Simulation summary

formula & symmetry & functional & result & experimental value \\
\hline
CsCu$_{2}$I$_{3}$ & Cmcm, orthorhombic & r2SCAN & lattice constant a 10.159 Å; lattice constant b 13.431 Å; lattice constant c 6.324 Å & a = 10.505, b = 13.147, c = 6.072 Å (diffraction, on the paper's own axes) \\
LiAlO2 & P41212 & optB86b-vdW & lattice constant a 5.186 Å; lattice constant c 6.282 Å & a = 5.169, c = 6.267 Å (γ) \\
Mn2O3 & Pbca & RPBE & lattice constant a 9.563 Å; lattice constant b 9.588 Å; lattice constant c 9.564 Å & a = 9.408, b = 9.449, c = 9.374 Å (2 K, neutron powder diffraction, on the paper's own axes) \\
Bi$_{2}$Ge$_{3}$O$_{9}$ & P6$_{3}$/m, hexagonal & SCAN & lattice constant a 6.969 Å; lattice constant c 9.936 Å & a = 7.006, c = 9.786 Å (diffraction) \\